{"compound": "MgPtSn2", "space_group": "P3m1", "method": "r2SCAN", "volume [Å³/atom]": 24.3}
{"compound": "Mo9Ge", "space_group": "P4/n", "method": "r2SCAN", "volume [Å³/atom]": 15.5}
{"compound": "Rb7K2Pt2C4I5", "space_group": "P21/m", "method": "r²SCAN+rVV10", "volume [Å³/atom]": 37.0}
{"compound": "NbO2", "space_group": "P21/c", "system": "NM calculation", "method": "r2SCAN", "volume [Å³/atom]": 11.7, "lab value": "NbO2 (I41/a): volume = 11.71 Å³/atom (diffraction)"}
{"compound": "MoSiO5", "space_group": "P21/c", "method": "r²SCAN+rVV10", "volume [Å³/atom]": 13.1}
{"compound": "Y2MoO5(O2)", "space_group": "P-1", "method": "r²SCAN+rVV10", "volume [Å³/atom]": 11.9}
{"compound": "NdFeTe3", "space_group": "Pnma", "method": "HSE06+D3", "volume [Å³/atom]": 25.6}
{"compound": "V3Mn2Fe", "space_group": "P-3m1", "method": "r2SCAN", "volume [Å³/atom]": 13.3}